First-principles data

formula  symmetry  theory  volume [Å³/atom]  experiment
monoclinic SrCaZr2Nb4O16  C2  MACE-MPA-0 (machine-learned potential)  12.6  -
orthorhombic ScGaN2  Pmmn  PET-OMat-S (machine-learned potential)  10.7  -
orthorhombic SnCrO4  Cmmm  PBEsol  10.8  -
Sr2ZrTiO6  P4/mmm  PBE+U  13.5  -
orthorhombic In3Ga3P2As4  C222  MACE-MPA-0 (machine-learned potential)  25.7  -
CdZnTe2  P3m1  bond-order (force field)  30.7  -
trigonal Al2CS  P3m1  MACE-MPA-0+D3(BJ) (machine-learned potential)  15.2  -
orthorhombic SiSn  Ama2  PBEsol  26.9  -
hexagonal Ti5Al  P-62m  EAM (force field)  17.3  -
trigonal Pt2SSeTe2  P3m1  PET-OMat-S (machine-learned potential)  22.8  -
triclinic In2Ga4P2SbAs3  P1  LDA  23.9  -
orthorhombic GeSi2O6  C222  PBE  14.9  -
tetragonal CdZnO2  P4/mmm  MACE-MPA-0 (machine-learned potential)  12.1  -
monoclinic GeSi2N4  P2_1/m  PET-OMat-S (machine-learned potential)  11.3  -
TlGaSeS  Fmmm  PBEsol  24.1  -
monoclinic cadmium gallium sulfide  C2  PBEsol  22.1  CdGa2S4 (I-4): volume = 22.37 Å³/atom (diffraction)